Ba4PBiO (I4mm) by DFT-r2SCAN -> length of lattice vector a 5.179 Å, lattice parameter c 18.37 Å
titanium rhodium boride (Ti2Rh6B) (Fm-3m, cubic) by PET-OMat-S (machine-learned potential) -> mean atomic volume 13.6 Å³ per atom
delafossite CuO2Sc (R-3m, rhombohedral), Ga on the Sc site, 1 in 7 by rev-vdW-DF2 -> calculated widest band gap in the vicinity of the Fermi level 2.053 eV, calculated energy gap between occupied and unoccupied states 2.053 eV [measured: undoped CuO2Sc (3-layer polytype, R-3m): optical gap 3.88 eV (powder, UV-vis absorption spectra)]
AlC2Zr3 MAX phase by DFT-PBEsol -> density of states within about 0.4 eV of the Fermi energy 0.329 states/eV per atom
corundum-type In2O3, (0001) slab, 4.9 Å film by WC -> ionization potential (IP) 5.81 eV [measured: In2O3 (Ia-3): ionisation energy 8.15 eV]
MnPdCo3Ni3 intermetallic (Pm, monoclinic) by OFR2 -> magnetic moment 1.39 μB per atom
Cd8MgS2Se4SnTe4 (P2/m, monoclinic) by DFT-PBEsol -> enthalpy of formation -0.45 eV atom⁻¹
MgScPt intermetallic (Pnma, orthorhombic), (001) slab, 16.5 Å film by DFT-HSE06 (remark: doubtful: it includes the strain energy of another functional's geometry) -> E_surf 1.30 J m-2